formula & space group & system & functional & remark & result & experiment \\
\hline
Sn3Ni2CoPd6 & C2/m & - & BLYP & - & electronic DOS in a window of about ±0.4 eV centered on the Fermi energy 0.694 states/eV per atom; spin polarization P close to the Fermi level -45.14 %; max. atomic spin moment ms 1.443 Bohr magnetons & - \\
CuAu-type copper indium disulfide & - & - & HSE06 & - & computed smallest direct gap 1.252 eV; 50th-percentile optical transition energy 6.457 eV & CuInS2 (I-42d): band gap 1.56 eV (powder, optical transmission) \\
AlNiCoNb & F-43m & - & GGA-PBEsol & - & electronic DOS in a window of about ±0.2 eV centered on the Fermi energy 1.010 states/eV per atom; Fermi-surface average of vF 2.158 10⁵ m/s; spin polarization P close to the Fermi level -21.30 %; Voigt–Reuss–Hill shear modulus 49.02 GPa; Hill-averaged Young's modulus 136.1 GPa; single-crystal elastic constant C11 233.5 GPa & - \\
ZnFeHf2 & P4/mmm & - & rSCAN & - & magnetization M 0.12 μ_B/atom & - \\
Sn3Pb3Se5Te & P3m1 & - & M06-SX & - & computed smallest direct gap 0.232 eV & - \\
C2CuN2Se2 & C2/m & - & rVV10 & - & ΔHf 0.39 eV per atom & - \\
Ag4SF2 & I4/mmm & - & r2SCAN+D3(BJ) & - & computed bandgap energy 1.12 eV & - \\
ordered SnSe0.5Te0.5 & - & nanosheet & r²SCAN & - & hole effective mass mh* harmonically averaged over directions 0.227 m_e & - \\
GaAl3P2Sb2 & Cm & +3% biaxial strain in the (001) plane & r²SCAN & - & volume per atom 25.5 Å^3/atom & - \\
Ga2InPdLa & Imm2 & - & PET-OMat-S (machine-learned potential) & - & ΔHf -0.67 eV per atom & - \\
Pd6MnTa & P4/mmm & at 10 GPa & GGA-PBEsol & - & a 3.833 Å; cell length c 7.647 Å; crystal density 12.92 g/cm^3; average nearest-neighbour interatomic distance 2.701 Å & - \\
CaAgAs & P-6m2 & - & SCAN & doubtful: it includes the strain energy of another functional's geometry & ΔHf -0.82 eV per atom & - \\
Fe7Co & R-3m & - & SevenNet-0 (machine-learned potential) & - & single-crystal elastic constant C44 39.55 GPa; isotropic Poisson ratio (VRH) 0.298; longitudinal sound speed in the polycrystalline material 4.298 km/s; vt (polycrystal) 2.306 km/s; Debye temperature (elastic) 339.9 K & - \\
In3Ti2 & Fdd2 & - & PET-OMat-S (machine-learned potential) & - & volume per atom 20.5 Å^3/atom & - \\
titanium(IV) carbide & Cmmm & - & HSE06 & - & computed bandgap energy 0.00 eV & - \\
Pb4Si3 & R3m & - & AM05 & doubtful: it includes the strain energy of another functional's geometry & ΔHf 0.43 eV per atom & - \\
CdBaNaSb & P-43m & - & GGA-PBEsol & - & ΔHf -0.44 eV per atom & - \\
Hf5Zn3 & P4/mmm & -3% biaxial strain in the (001) plane, other dimensions held & r²SCAN & - & average in-plane stress (σxx + σyy)/2 (tensile > 0) -8.956 GPa & - \\
Ga2Ni3IrMn2 & P-4m2 & - & SevenNet-l3i5 (machine-learned potential) & - & volume per atom 12.7 Å^3/atom & - \\
cubic perovskite KYbF3 & Pm-3m & - & GGA-PBEsol & 4f levels left out & Voigt–Reuss–Hill shear modulus 33.42 GPa; Hill-averaged Young's modulus 85.94 GPa; single-crystal elastic constant C11 160.6 GPa; single-crystal elastic constant C12 20.05 GPa; single-crystal elastic constant C44 19.27 GPa & - \\
ZrTeBrI & R3m & - & r2SCAN+D3(BJ) & - & hole effective mass mh* harmonically averaged over directions 0.969 m_e & - \\
Al5Ag3 & Pmmm & - & vdW-DF3-opt2 & - & computed bandgap energy 0.00 eV & - \\
PbLi2PH & Cmcm & - & r²SCAN & - & electronic DOS in a window of about ±0.2 eV centered on the Fermi energy 0.073 states/eV per atom & - \\
BiMg2PO6 & Cmcm & - & HSE06 & - & crystal density 5.182 g/cm^3; average nearest-neighbour interatomic distance 1.784 Å; a 7.801 Å; length of lattice vector b 11.98 Å; cell length c 5.274 Å; average Mg-site bond length (7 nearest neighbors) 2.360 Å & - \\